First-principles data

With r2SCAN meta-GGA, we obtain for rhombohedral Nb3Mo3Ge2 in #155 a rigidity modulus of 116 GPa and an E of 297 GPa.
With r2SCAN meta-GGA, we obtain for CsCl-type RuAl a rigidity modulus of 116 GPa and an E of 297 GPa. Experimentally, it has a shear modulus of 106 GPa (polycrystal, experimental column of Table 8) and a Young's modulus of 271 GPa (polycrystal, experimental column of Table 8).
With r2SCAN meta-GGA, we obtain for rhombohedral Ca3Ni6RuB2 in #166 a rigidity modulus of 56 GPa and an E of 145 GPa.
With r2SCAN+rVV10, we obtain for monoclinic Cu2ZnSiTe3S in #8 a rigidity modulus of 30 GPa and an E of 78 GPa.
Calculations on monoclinic LaSiTe3 in #14 with r2SCAN meta-GGA yield a rigidity modulus of 17 GPa and an E of 45 GPa.
With r2SCAN meta-GGA, we obtain for HgTeO4 in C2/c a rigidity modulus of 26 GPa and an E of 64 GPa.
With r2SCAN+rVV10, we obtain for orthorhombic Ca3Ag6Sn5 in #71 a rigidity modulus of 29 GPa and an E of 76 GPa.
Calculations on ZrAs in Fm-3m with r2SCAN meta-GGA yield a rigidity modulus of 68 GPa and an E of 172 GPa.
With r2SCAN+U, we obtain for monoclinic CaLaCrMoO6 in #7 a rigidity modulus of 85 GPa and an E of 220 GPa.
With r2SCAN meta-GGA, we obtain for sanbornite (BaSi2O5) a rigidity modulus of 36 GPa and an E of 90 GPa.
With r2SCAN+rVV10, we obtain for tetragonal Cu2AsS4 in #121 a rigidity modulus of 19 GPa and an E of 51 GPa.
With r2SCAN meta-GGA, we obtain for Ho2Re2C3 in C2/m a rigidity modulus of 106 GPa and an E of 268 GPa.